{"formula": "ZnGeO2", "sg": "Cmc21", "xc": "rev-vdW-DF2", "density [g/cm³]": 5.926, "mean distance to the nearest neighbour [Å]": 1.910, "lattice constant a [Å]": 4.300, "lattice constant b [Å]": 4.757, "lattice constant c [Å]": 9.316, "mean distance from the Zn site to its 4 nearest neighbours [Å]": 2.143}
{"formula": "MnPS3", "sg": "C2/m", "case": "+5.4% shear, axes [010] and [100]", "xc": "PBE", "computed smallest direct gap [eV]": 1.170, "experiment": "unstrained MnPS3 (C2/m): optical gap 2.94 eV (with localised transitions between d levels at lower energies, at 5 K)"}
{"formula": "HfPtSi4", "sg": "Amm2", "xc": "PBEsol", "volume [Å³/atom]": 15.1}
{"formula": "BiSbSe3", "case": "sheet", "xc": "optB86b-vdW", "computed smallest direct gap [eV]": 1.082}
{"formula": "Cd3S2Se", "sg": "P3m1", "case": "ε_biax = -0.75% in the (0001) plane", "xc": "PET-OMAD-S (machine-learned potential)", "energy relative to the unstrained cell [meV/atom]": 0.777, "mean in-plane stress, positive in tension [GPa]": -0.656}
{"formula": "ordered WTe1.5S0.5", "case": "2D sheet, in-plane strain: +1.5%, biaxial", "xc": "Stillinger-Weber (force field)", "energy relative to the unstrained cell [meV/atom]": 5.141, "mean in-plane stress, positive in tension [N/m]": 1.537}
{"formula": "PbGe5", "sg": "P21", "xc": "PET-MAD-S 1.6 (machine-learned potential)", "shear modulus (Hill average) [GPa]": 27.82, "Young's modulus (Hill average) [GPa]": 69.98, "Poisson's ratio (Hill average)": 0.258, "longitudinal speed of sound in a polycrystal [km/s]": 3.555, "transverse speed of sound in a polycrystal [km/s]": 2.031, "elastic Debye temperature [K]": 234.9}
{"formula": "α-AlH3", "case": "(0001)-plane biaxial strain: -2.4%, cell clamped out of plane", "xc": "PBEsol", "energy relative to the unstrained cell [meV/atom]": 3.269, "mean in-plane stress, positive in tension [GPa]": -2.297}
{"formula": "K2GaBO4", "sg": "F-43m", "case": "at 5 GPa", "xc": "PET-OMAD-S (machine-learned potential)", "volume [Å³/atom]": 13.0}
{"formula": "LiBi6Se8", "sg": "R-3", "xc": "GFN1-xTB (tight binding)", "elastic constant C44 [GPa]": 6.69, "Poisson's ratio (Hill average)": 0.373, "longitudinal speed of sound in a polycrystal [km/s]": 3.197, "transverse speed of sound in a polycrystal [km/s]": 1.441, "elastic Debye temperature [K]": 165.6}
{"formula": "RbMnFeF6", "sg": "C2/c", "xc": "PBE+U", "lattice constant a [Å]": 10.66, "lattice constant b [Å]": 10.71, "lattice constant c [Å]": 7.505, "β of the conventional cell [°]": 134.5}
{"formula": "InGa2P3", "sg": "Cm", "case": "+1.5% strain applied along the [100] axis", "xc": "HSE06@PBE", "computed band gap [eV]": 1.91}